Simulation summary

Calculations on a (0001)-oriented Ti<sub>5</sub>Au<sub>4</sub>C<sub>4</sub> surface (R-3m) (slab: large) with r2SCAN yield a F adsorption energy (r2SCAN) of 0.75 eV. Calculations on Sc<sub>3</sub>CoSb<sub>2</sub> (Pnma) with r2SCAN yield a total magnetic moment per atom of 0.00 μB/atom. Calculations on C15 CaAl<sub>2</sub> (Fd-3m) with r2SCAN yield a shear modulus of 45 GPa and a modulus of elasticity in tension of 109 GPa. Experiment gives CaAl2 (Fd-3m) a Young's modulus of 85.5 GPa (nanoindentation). With r2SCAN, we obtain for a (100)-oriented Y<sub>2</sub>Ir<sub>3</sub>Al<sub>9</sub> surface (Cmcm) a surface energy σ of 1.85 J m-2. With r2SCAN, we obtain for the (30-31) surface of kagome FeSn (P6/mmm) a workfunction of 4.29 eV. Experiment gives FeSn (hexagonal kagome (alternating Fe3Sn and Sn2 layers), P6/mmm) a work function of 4.1 eV (film, (0001) face, secondary electron cut-off photoemission). With r²SCANh, we obtain for Ba<sub>7</sub>CuAl<sub>17</sub>Se<sub>32</sub> (P1) an average volume per atom of 28.6 Å³/atom. Calculations on GdCuGe<sub>24</sub>Si<sub>32</sub>P<sub>5</sub>H (P1) with r2SCAN (remark: the magnetic order is undecided) yield a maximum magnetic moment on an individual atom of 6.82 Bohr magnetons, a saturation magnetization of 0.06 T and an energy change from FM to the most stable non-FM ordering of 0.0 meV per magnetic atom. Calculations on ordered Mg<sub>0.6</sub>Hg<sub>0.4</sub>Se (I-4m2) with r²SCAN+rVV10 yield an enthalpy of formation of -0.95 eV atom⁻¹. With r2SCAN, we obtain for a neutral vacant yttrium site in LaYCo (Immm) a change in total cell magnetization due to one vacancy of 3.49 Bohr magnetons. With r2SCAN, we obtain for GdTa<sub>3</sub>O<sub>9</sub> (P2<sub>1</sub>/m) a compression modulus of 148 GPa. Calculations on Pb<sub>2</sub>Sc<sub>14</sub>N<sub>10</sub>S<sub>3</sub> (P-6m2) with r2SCAN yield a ρ of 4.98 g cm⁻³, a decomposition energy (negative if stable) of 137 meV per atom, a cohesive energy E<sub>c</sub> of 5.94 eV atom⁻¹ and an electronic DOS g(E<sub>F</sub>) of 0.09 per eV per atom. With HSE06, we obtain for K<sub>2</sub>CaZrTe<sub>4</sub> (P2/m) a calculated direct gap E<sub>g</sub>^dir of 0.79 eV and a calculated band gap with SOC of 0.56 eV. With r2SCAN, we obtain for a (102)-oriented LaCu<sub>2</sub>Si<sub>2</sub> surface (I4/mmm) a workfunction of 3.33 eV. Calculations on carbon at an interstitial site in C15 LaNi<sub>2</sub> with r2SCAN yield a binding energy for single-C insertion of 0.27 eV, a partial atomic volume of a single added C atom of 10.4 Å^3 and a change in total magnetic moment of the cell on adding one C atom of 0.00 Bohr magnetons. With r2SCAN, we obtain for a (116)-oriented titanium disilicide surface (I4<sub>1</sub>/amd) a workfunction of 4.48 eV. In the lab, TiSi2 (Fddd) shows a work function of 3.95 eV. Calculations on ScTaC2 (P63/mmc) with r2SCAN yield a total magnetic moment per atom of 0.00 μB/atom. Calculations on a (10-2)-oriented Ba<sub>2</sub>Sr<sub>3</sub>O(O<sub>2</sub>)<sub>4</sub> surface (C2/m) with r2SCAN yield a valence band maximum below the vacuum level of 4.54 eV. With r2SCAN, we obtain for CuAlSnGeN4 (I-4) a decomposition energy (negative if stable) of 117 meV per atom. Calculations on a nitrogen-for-oxygen substitution in zinc aluminate spinel with the study of a defect (r²SCAN, against HSE06's band edges) yield a defect formation energy for a midgap Fermi level, minimized over the allowed atomic chemical potentials of 2.34 eV. With r2SCAN, we obtain for a (01-18)-oriented CaHfZr<sub>2</sub>C<sub>2</sub>N<sub>2</sub> surface (R3m) (remark: on the first side of (01−18), with the saddle 0.27 eV below the gas) a r²SCAN barrier height E<sub>b</sub> for dissociative chemisorption of gaseous NH<sub>3</sub> of 0.00 eV. Calculations on Ti3TaO3N (Amm2) with r2SCAN yield a ρ of 7.63 g cm⁻³, a decomposition energy (negative if stable) of 47 meV per atom, a cohesive energy E<sub>c</sub> of 6.85 eV atom⁻¹ and an electronic DOS g(E<sub>F</sub>) of 0.10 per eV per atom. With r2SCAN, we obtain for tetradymite-type Sb<sub>2</sub>Te<sub>2</sub>Se (R-3m) a ρ of 5.93 g cm⁻³, a decomposition energy (negative if stable) of -10 meV per atom and a cohesive energy E<sub>c</sub> of 2.62 eV atom⁻¹. With r²SCAN+rVV10, we obtain for Y<sub>4</sub>PoTe<sub>5</sub> (Cm) an average volume per atom of 34.9 Å³/atom. Calculations on Cl6Cs2GeMg (Amm2) with r2SCAN yield a total magnetic moment per atom of 0.00 μB/atom.